When tetragonal NaRh₂GaP (I4mm, tetragonal) is calculated with r2SCAN+rVV10, the formation enthalpy is -0.69 eV/atom.

When KCu4(PO4)3 (P-1) is calculated with r2SCAN meta-GGA, the mean atomic volume is 11.9 Å³ per atom. When KCu4(PO4)3 (P-1) is measured, the volume is 11.85 Å³/atom (diffraction).

We ran r2SCAN meta-GGA on InIrF6 (Fm-3m) and found that its shear modulus of elasticity is 38 GPa and its Young's modulus of elasticity is 102 GPa.

We ran r2SCAN meta-GGA on triclinic ScB₂CO₆ (P1, triclinic) and found that its r2SCAN-calculated ε_inf is 3.03.

We ran r2SCAN+U on Sr4NiO5 (R-3m) and found that its formation enthalpy is -2.58 eV/atom.

When monoclinic Mg₅Al₂Po₃Se₅ (Cm, monoclinic) is calculated with r2SCAN+rVV10, the decomposition energy ΔEd (compound minus competing phases) is 94 meV atom⁻¹.

We ran r2SCAN meta-GGA on tetragonal ThScAl (I4/mmm, tetragonal) and found that its net magnetic moment μ is 0.00 μB/atom.

We ran r2SCAN meta-GGA on NaPt3O4 (Pm-3n) and found that its mean atomic volume is 11.6 Å³ per atom. In the lab, it shows a volume of 11.51 Å³/atom (diffraction).

When PtTeCl (P21/c) (no spin) is calculated with r2SCAN+D4, the mean atomic volume is 25.8 Å³ per atom.

We ran DFT (PBE) on Li2AuGa (F-43m) and found that its mean atomic volume is 15.2 Å³ per atom. Experiment gives it a volume of 14.81 Å³/atom (diffraction).

We ran r2SCAN meta-GGA on hexagonal GdCo₅ (P6/mmm, hexagonal) and found that its net magnetic moment μ is 0.12 μB/atom. Experimentally, it has a saturation moment per atom of 0.2 μB.

When 9R Li is calculated with r2SCAN meta-GGA, the mean atomic volume is 21.0 Å³ per atom. Measurements on it find a volume of 21.06 Å³/atom (20 K, diffraction).

When Ti2Al3C4 (P63/mmc) is calculated with DFT (PBE), the net magnetic moment μ is 0.00 μB/atom.

We ran r2SCAN+U on monoclinic Rb₃Co₂O₅ (Cm, monoclinic) and found that its crystallographic density Dx is 4.20 g cm⁻³ and its decomposition energy ΔEd (compound minus competing phases) is 25 meV atom⁻¹.

When KPt2Cu3 (P6/mmm) is calculated with r2SCAN meta-GGA, the formation enthalpy is 0.02 eV/atom.

We ran r2SCAN+U on triclinic CoSeO₃·H₂O (P1̄, triclinic) and found that its maximum atomic magnetic moment μ_max is 2.55 μB, its volume magnetization μ0M is 0.00 T and its magnetic energy difference ΔE = E_other − EFM (lowest-energy other order) is -4 meV per magnetic atom.